DFT results

compound	symmetry	case	measured	method	remark	result
beta-silicon nitride	-	neutral Si-site vacancy, 28-atom simulation cell	-	LDA	doubtful: the moment doesn't fit the electron count, so bands are partly filled on this k-mesh	net μ_spin per cell 3.446 μB; largest local spin magnetic moment μ_spin 0.342 μB
K1 Se2 V1(0 0 1) slab	C2/c	10.4 Å thin film	-	SevenNet-l3i5 (machine-learned potential)	-	specific surface energy 0.44 J/m²
gold monoselenide(0 1 0) slab	C2/m	5.6 Å thin film	-	PBEsol	-	WF 4.83 eV
ordered SnS₁.₅Se₀.₅	Imm2	neutral Se-site vacancy, 24-atom simulation cell	-	PBE	-	theoretical largest energy gap near the Fermi level 0.377 eV; theoretical gap between the highest occupied and lowest unoccupied levels 0.377 eV
B20 MnSi	P213	(001) surface, 6.8 Å film	-	PBE	-	specific surface energy 2.05 J/m²
orthorhombic barium iodide(0 1 0) slab	Pnma	10.9 Å thin film	-	PBE	-	conduction band minimum below the vacuum level 2.56 eV
PbSi5Ge6	P3m1	Bi substituting for Si (site 3 of 5), 20% Bi	-	PBE	-	density of states N(E) averaged over approximately EF ± 0.4 eV 0.199 states/eV per atom
Pb1 S1 Se1 Sn1(112̄0) slab	R3m	4.3 Å thin film	-	LDA	-	conduction band minimum below the vacuum level 3.72 eV
ordered MgS₀.₅Se₀.₅(112̄0) slab	R3m	4.1 Å thin film	-	PBE	-	theoretical minimum direct band gap 2.855 eV
monoclinic hafnia(0 1 0) slab	-	7.8 Å thin film	-	HSE06@PBE	-	IP 5.00 eV
α-cristobalite SiO2	P41212	(001) surface, 8.9 Å film	SiO2 (amorphous): electron affinity 0.9 eV (300 K, approximate)	PBE	-	conduction band minimum below the vacuum level 4.58 eV
Ga1 Li2 Sb1 Zn2	Pm	neutral Sb antisite on the Zn site (site 5 of 6), 36-atom simulation cell, with respect to the elemental phases	-	MACE-MPA-0 (machine-learned potential)	-	energy of formation 0.69 eV
ordered KCl₀.₅Br₀.₅(112̄0) slab	R3̄m	4.4 Å thin film	-	LDA	-	conduction band minimum below the vacuum level 1.77 eV
zinc-blende SnC	F-43m	-	-	GW (G0W0 from PBE)	-	theoretical VBM–CBM gap 1.19 eV
Bi1 Sb3 Se2 Te4	-	2D sheet	-	LDA	-	IP 5.38 eV
Al3 Ga2 In1 P6	Pm	Zn substitutional on Ga (site 2 of 2), 1/4 substitution	-	PBEsol	doubtful	substitution energy 1.06 eV
Al1 As1 Ga1 N1	P3m1	neutral Al-site vacancy, 36-atom simulation cell	-	PBE	doubtful: the result may have an error that comes from the set-up or the analysis	mean outward NN displacement Δr around the defect 0.533 Å
hcp yttrium(0001) slab	P6₃/mmc	8.4 Å thin film	-	PBEsol	-	density of states N(E) averaged over approximately EF ± 0.2 eV 2.186 states/eV per atom
In2 P2 Sr1	P6₃/mmc	-	-	HSE06@PBE	-	theoretical largest energy gap near the Fermi level 0.813 eV; theoretical gap between the highest occupied and lowest unoccupied levels 0.813 eV
ordered Cd₀.₂Zn₀.₈S₀.₈Se₀.₂	R3m	-	-	PET-MAD-S 1.6 (machine-learned potential)	-	softest optical mode frequency at q = 0 (negative if unstable) 34.93 cm^-1
InAlO3	R32	-	-	LDA	-	direction-averaged optical dielectric constant 4.039; static refractive index n(0) averaged over directions 2.010
cubic antiperovskite Ca₃GeO	-	-	a = 4.728 Å (diffraction)	PBEsol	-	lattice parameter a 4.676 Å; theoretical density 3.391 g cm⁻³; mean nearest-neighbour distance 2.532 Å; mean interatomic distance between germanium and its 12 nearest neighbouring atoms 3.307 Å
kesterite copper zinc tin sulfide	-	In substitutional on Zn, 1/4 substitution	-	PET-OMAD-S (machine-learned potential)	-	substitution energy 0.87 eV
Fe3 Sn1	Fm3̄m	-	Fe3 Sn1 (D0_19, P63/mmc): ordered moment 2.27 μB (for Fe, 77 K)	PBE	-	density of states N(E) averaged over approximately EF ± 0.4 eV 0.866 states/eV per atom; spin polarization ratio near the Fermi energy -35.83 %; largest local spin magnetic moment μ_spin 2.510 μB
Ni2 Pd1(101̄0) slab	P3̄m1	6.9 Å thin film	-	PBE	-	mean nearest-neighbour distance 2.453 Å; film thickness t from the outermost nuclear positions 5.442 Å; shortest interatomic contact 2.381 Å
ordered HfSe₁.₅S₀.₅	-	2D sheet	-	LDA	-	mean nearest-neighbour distance 2.588 Å; separation of the outermost nuclei along the surface normal 3.166 Å; lattice parameter a 7.315 Å; mean interatomic distance between sulfur and its 3 nearest neighbouring atoms 2.521 Å; mean interatomic distance between selenium and its 3 nearest neighbouring atoms 2.639 Å
S6 Ta2 W1	Cm	-	-	PET-MAD-S 1.6 (machine-learned potential)	doubtful: it includes the strain energy of another functional's geometry	E_form -1.12 eV per atom
wurtzite cadmium sulphide(101̄0) slab	P6₃mc	7.1 Å thin film	CdS (P63mc): ionisation energy 7.26 eV (photoemission)	r²SCAN	-	IP 6.19 eV
molybdenum phosphide	P6₃/mmc	-	-	PBE	-	density of states N(E) averaged over approximately EF ± 0.2 eV 0.429 states/eV per atom; Fermi velocity averaged over the Fermi surface 5.993 10⁵ m/s
zinc blende cadmium(II) oxide	-	Mg substitutional on Cd, 1/16 substitution	-	PBEsol	-	lattice parameter a 5.016 Å; average distance from the dopant site to its 4 nearest neighbors 1.990 Å; relative variation of the volume per atom -1.886 %
CdZnO2	P3m1	Mg substituting for Zn, 25% Mg	-	r²SCAN	-	theoretical largest energy gap near the Fermi level 0.638 eV; theoretical gap between the highest occupied and lowest unoccupied levels 0.638 eV
B2 ScAg(1 1 0) slab	-	9.7 Å thin film	-	PW91	-	density of states N(E) averaged over approximately EF ± 0.2 eV 1.083 states/eV per atom